Simulation summary

With PBE, we obtain for ordered Ta0.5Nb0.5B (No. 38) a V/N of 11.4 Å³/atom.
Calculations on ordered Hf0.75Zr0.25O2 (No. 6) with r2SCAN yield a V/N of 10.0 Å³/atom.
Calculations on In17Mo4S32 (No. 160) with r2SCAN yield a V/N of 22.4 Å³/atom.
Calculations on BaBiO2I (P4/mmm) with r²SCAN+rVV10 yield a V/N of 24.0 Å³/atom. As measured, BaBiO2I (Cmcm) has a volume of 24.69 Å³/atom (diffraction).
Calculations on V6O13 (No. 8) with r2SCAN yield a V/N of 11.8 Å³/atom. Experimentally, V6O13 (Pc) has a volume of 11.52 Å³/atom (95 K, diffraction).
Calculations on Gd2BeO4 (No. 14) with r2SCAN yield a V/N of 11.5 Å³/atom.
Calculations on NaAlO2 (No. 33) with r²SCANh yield a V/N of 12.2 Å³/atom.
With r²SCAN+U, we obtain for TiOCl (No. 59) a V/N of 17.9 Å³/atom. Experimentally, it has a volume of 17.06 Å³/atom (diffraction).
Calculations on NaAg2CuF6 (No. 4) with r2SCAN yield a V/N of 13.0 Å³/atom.
With r2SCAN, we obtain for NaMn(CN)3 (No. 148) a V/N of 14.4 Å³/atom. Experiment gives it a volume of 15.21 Å³/atom (300 K, diffraction).
With r2SCAN, we obtain for WMo2Si6 (No. 69) (ISPIN = 1) a V/N of 13.4 Å³/atom.
With PBE, we obtain for half-Heusler ThNiSn a V/N of 23.8 Å³/atom. When it is measured, the volume is 23.35 Å³/atom (diffraction).
With r²SCAN+rVV10, we obtain for AgErTe2 (No. 156) a V/N of 30.9 Å³/atom.
Calculations on FeTe (No. 67) with r²SCAN+rVV10 yield a V/N of 25.1 Å³/atom. As measured, FeTe (P63/mmc) has a volume of 17.67 Å³/atom (diffraction).
Calculations on ReOs (P-6m2) with PBE yield a V/N of 14.6 Å³/atom.
Calculations on DyHO (No. 62) with r2SCAN yield a V/N of 12.4 Å³/atom.